Simulation summary

RbCuO in I4/mmm / HSE06 (remark: doubtful: it includes the strain energy of another functional's geometry) / formation enthalpy: -0.98 eV per atom
SnReS₃Se in #156 / vdW-DF3-opt1 / calculated energy gap: 0.00 eV
Si-III, -2.4% (001) biaxial strain, out-of-plane dimension fixed / GFN1-xTB (tight binding) / energy relative to the unstrained structure: 14.07 meV per atom / mean in-plane stress σ∥ (positive = tensile): -5.050 GPa
MoPtO₄ in #109 / MACE-MPA-0 (machine-learned potential) (remark: without LO-TO splitting) / highest-frequency Γ mode without LO–TO splitting: 574 1/cm
zinc-blende CdS in #216 / Stillinger-Weber (force field) / average volume per atom: 24.8 Å³/atom; vs experiment: volume 24.81 Å³/atom (diffraction)
Sr₂IrH₅ in #107 / PBEsol+D3(BJ) / conduction-band effective mass: 0.58 m_0
Na₂TlPSe₄ in #121 / PET-OMat-S (machine-learned potential) / lowest optical phonon frequency at Γ (imaginary shown as negative): 13.48 1/cm
BeLi₂Cl₄ in #121 / HSEsol / elastic modulus C33: 27.84 GPa / elastic modulus C44: 11.66 GPa / Hill-averaged Poisson ratio: 0.321 / longitudinal wave speed cL in a polycrystal: 3.938 km s⁻¹ / polycrystalline shear wave velocity: 2.021 km s⁻¹ / Debye temperature derived from elastic moduli: 243.1 K
BaSrPd₂Ga₂ in #164 / LDA+SOC / near-Fermi-level density of states (DOS, window half-width ≈ 0.2 eV): 0.651 states/eV per atom
TiMo₂Mn in #216 / MACE-MPA-0 (machine-learned potential) (remark: without LO-TO splitting) / highest-frequency Γ mode without LO–TO splitting: 255 1/cm
La₃Y₃Zn₃AlSn₂ in #44 / r2SCAN / calculated density: 6.029 g/cm³ / avg. NN distance rNN: 3.193 Å / lattice parameter along the a axis: 5.295 Å / lattice parameter b: 15.87 Å / c: 7.497 Å / mean bond length between the Sn site and its 8 nearest neighbours: 3.258 Å
LiAgAl₂TeSe₃ in #8 / PBEsol (remark: doubtful) / orientationally averaged electronic relative permittivity εr,∞: 6.523 / directionally averaged long-wavelength refractive index: 2.554
FeB-type TiSi in Pnma, +1.6% biaxial strain in the (100) plane / SCAN / near-Fermi-level density of states (DOS, window half-width ≈ 0.2 eV): 0.283 states/eV per atom / energy relative to the unstrained structure: 7.056 meV per atom / mean in-plane stress σ∥ (positive = tensile): 4.916 GPa
Sc₂S₂Te in #160 / HSE06 / calculated minimum direct band gap: 1.544 eV
CuNiBi₂In₈ in #139 / WC / formation enthalpy: 0.06 eV per atom
Sc₃Sb₂Se in #71 / optB88-vdW / formation enthalpy: -1.26 eV per atom
PdTa2S4Se2 in C2/m / SCAN+rVV10 / average volume per atom: 20.4 Å³/atom
Ir2Al2Ge in P-3m1 / LDA (remark: doubtful: it includes the strain energy of another functional's geometry) / formation enthalpy: -0.58 eV per atom
Ti₄C₂SnP in #187 / optB88-vdW / near-Fermi-level density of states (DOS, window half-width ≈ 0.2 eV): 0.354 states/eV per atom
Ba2ZnSi in Amm2 / HSE06 (remark: doubtful: it includes the strain energy of another functional's geometry) / formation enthalpy: -0.29 eV per atom
zinc-blende HgTe / PBEsol (remark: doubtful) / isotropic average of the lattice thermal conductivity tensor at room temperature: 2.247 W/(m·K) / average lattice thermal conductivity of the isotopically pure crystal at room temperature: 2.257 W/(m·K); vs experiment: thermal conductivity 2 W/(m K) (sphalerite, 300 K)
Ba3HfZrTiO9 in P3m1, -1% biaxial strain in the (0001) plane / vdW-DF2 / energy relative to the unstrained structure: 3.084 meV per atom / mean in-plane stress σ∥ (positive = tensile): -3.157 GPa
RbLiHgF₆ in #149 / PET-MAD-S 1.6 (machine-learned potential) / lowest optical phonon frequency at Γ (imaginary shown as negative): 64.95 1/cm
BePbSb2 in I-42d, -1% biaxial strain in the (100) plane / PBEsol / average volume per atom: 28.4 Å³/atom
TaIrCu₂ in #139 / PET-MAD-S 1.6 (machine-learned potential) / formation enthalpy: -0.20 eV per atom
Be₂CdZn₂Se₅ in #160 / r2SCAN / conduction-band effective mass: 0.16 m_0
Cs2NaInBr6 in Fm-3m / LDA / average volume per atom: 31.7 Å³/atom
CaC2-type BaO₂, uniaxial ε_[001] = +1.5%, ε⊥ = 0 / r2SCAN / static k value: 14.6; vs experiment: unstrained BaO2 (I4/mmm): static permittivity 10.7 (298 K, at 2 MHz)
PbB₂HfSe₆ in #148 / r2SCAN (remark: without LO-TO splitting) / highest-frequency Γ mode without LO–TO splitting: 713 1/cm
BaSr₂NiS₃O in #15 / HSE06 (remark: doubtful: the cell and its end members may not have kept one structure) / energy relative to the composition-weighted average of BaSr₂NiO₄ and BaSr₂NiS₄ in their C2/c forms: 134.4 meV per atom
GdSnO in P4/nmm / PBEsol / lowest optical phonon frequency at Γ (imaginary shown as negative): 47.57 1/cm
Cd₇S₄Te₃ in #160 / PBEsol / average volume per atom: 28.5 Å³/atom